LDA predicts that a (110)-oriented surface of monoclinic CsAuTe2Se [#15] (11.6 Å film) has a valence band maximum below the vacuum level of 4.2 eV.
HSE gives the neutral Ga self-interstitial (Ga(i)) in orthorhombic ordered Ga0.5Al0.5Sb [#21] (24-atom cell) a theoretical largest Eg near the Fermi energy of 0.843 eV and a theoretical HOMO-LUMO gap of 0.000 eV.
HSE predicts that HfPd6Zn5 [Cmmm] (remark: doubtful: it includes the strain energy of another functional's geometry) has a ΔHf of -0.7 eV/atom.
r2SCAN+D3(BJ) gives a (001)-oriented surface of θ-CuGa2 [#123] (5.8 Å film) a DOS near EF (about ±0.2 eV) of 0.473 states/eV per atom.
HSE predicts that the (100) surface of Pd4Au3Sn2 [C2/m] (8.4 Å film) has a WF of 4.5 eV.
AM05 predicts that As at the Mg position (AsMg) in rocksaline MgMoN2 (1 in 8) has a theoretical largest Eg near the Fermi energy of 0.809 eV and a theoretical HOMO-LUMO gap of 0.000 eV.
r²SCAN predicts that orthorhombic BaAgPdZn2 [#22] has a B0 of 57 GPa.
GGA-PBEsol predicts that Ca substituting for Na in Cs2NaYbCl6 [Fm-3m] (1 in 4) (remark: doubtful) has a DOS near EF (about ±0.4 eV) of 1.868 states/eV per atom.
WC predicts that a (11-20)-oriented surface of rhombohedral MgCdHg2Te4 [#160] (4.6 Å film) (remark: doubtful: it includes the strain energy of another functional's geometry) has an E_surf of 0.3 J m⁻².
GGA-PBEsol gives Lu at the Pd position (LuPd) in B2 PdCu (1 in 16) a DOS near EF (about ±0.4 eV) of 0.518 states/eV per atom.
As measured, Zn2GeO4 (R-3) has a = 14.22, c = 9.48 Å. r²SCAN predicts that willemite-type Zn2GeO4 has a lattice parameter a of 14.25 Å and a c lattice constant of 9.515 Å.
HISS gives a (001)-oriented surface of monoclinic Cu2HfSSe2 [#12] (19.9 Å film) a valence band maximum below the vacuum level of 5.3 eV.
r2SCAN+rVV10 predicts that a neutral Mn vacancy in YMn2Ga2C [P4/mmm] (24-atom cell, from the pure elements) has a formation enthalpy of 2.8 eV.
r²SCAN gives monoclinic Ca2LaInS4 [#10] an average distance from S to its 6 nearest neighbors of 2.952 Å.
HSE gives Cd substituting for Cu (next to 4 Cu, 2 Fe and 8 Hf) in Hf4FeCu3 [Pmmm] (1 in 12) (remark: doubtful: the cells may differ in a second way, such as a distortion that only some of them made, so their differences needn't come from the stated change) a DOS near EF (about ±0.4 eV) of 0.567 states/eV per atom.
MVS predicts that a neutral Rh vacancy in RhPd7 [Fm-3m] (32-atom cell) has a DOS near EF (about ±0.4 eV) of 1.769 states/eV per atom.
rev-vdW-DF2 predicts that Pb substituting for Si (9-fold site) in ScRh3Si7 [R-3c] (1 in 28) (remark: doubtful: it includes the strain energy of another functional's geometry) has a substitutional energy of 2.7 eV.
GGA-PBEsol gives a (010)-oriented surface of orthorhombic La3Al2Sn2 [#71] (11.4 Å film) a DOS near EF (about ±0.2 eV) of 0.889 states/eV per atom.
rMS-RPBEl predicts that a neutral Sn monovacancy (VSn) (site 1 of 2) in cubic Sn2F3Cl [#198] (24-atom cell, from the pure elements) (remark: doubtful: it includes the strain energy of another functional's geometry) has a formation enthalpy of 1.6 eV.
r²SCAN predicts that Te at the Cl position (TeCl) (site 1 of 3) in orthorhombic Cs2Sn2Cl5I [#38] (1 in 20) has a theoretical HOMO-LUMO gap of 0.000 eV.
PET-OMAD-S (machine-learned potential) gives tetragonal K6ZnCdH10 [#121] a mean atomic volume of 18 Å³/atom.
As measured, bulk SnGeS3 (P21/c) has a band gap of 2.23 eV. rVV10 gives a two-dimensional (2D) nanosheet of monoclinic SnGeS3 [#14] (2 layers) a theoretical bandgap energy of 1.4 eV.
r²SCAN gives Pb substituting for Ag (site 1 of 3) in Sr2Ag4SnGe3 [C222] (1 in 12) a DOS near EF (about ±0.4 eV) of 0.348 states/eV per atom.
HSE12s predicts that a (010) slab of SrNiF4 (about 7 Å thick (on the ordered crystal's own axes)) (remark: not the ground state) has a net spin moment of 0.3 μB/atom.
SevenNet-0 (machine-learned potential) predicts that neutral As on the In site (AsIn) (site 2 of 3) in trigonal In3AlN3As [#156] (32-atom cell, from the pure elements) has a formation enthalpy of 1.5 eV.
GGA-PBEsol gives a neutral Ni monovacancy (VNi) in tetragonal NiSi2 [#139] (under -0.75% of biaxial strain in the (001) plane, 24-atom cell) an average displacement of first-nearest-neighbor atoms away from the defect site of -0.090 Å and a maximum host-atom displacement Δr_max of 0.109 Å.
PET-OMat-S (machine-learned potential) predicts that cubic NbRhCoGa [#216] has a minimum optical phonon frequency ω_min at the Γ point (imaginary modes negative) of 169.2 cm⁻¹.
r²SCAN predicts that Zn at the Al position (ZnAl) (site 1 of 3) in tetragonal CuAl5 [#123] (1 in 20) has a substitutional energy of 0.0 eV.
r²SCAN predicts that orthorhombic Co6Zn2CdSi3 [#65] has a theoretical density of 8.285 g/cc, a mean distance to the closest neighbouring atom of 2.377 Å, a lattice parameter a of 3.812 Å, a b of 11.45 Å, a c lattice constant of 6.258 Å and an average distance from Zn to its 14 nearest neighbors of 2.711 Å.
GGA-PBEsol predicts that the (001) surface of Fe2Ni [Cmcm] (5.1 Å film) has an E_surf of 2.7 J m⁻².
HSE predicts that a (001)-oriented surface of triclinic Sn2HgBi2 [#2] (23.0 Å film) (remark: doubtful) has a DOS near EF (about ±0.2 eV) of 0.442 states/eV per atom.
GGA-PBEsol predicts that a neutral Zn vacancy (site 1 of 2) in a sheet of Zn2In2S5 (36-atom cell) (remark: doubtful) has a WF of 6.2 eV.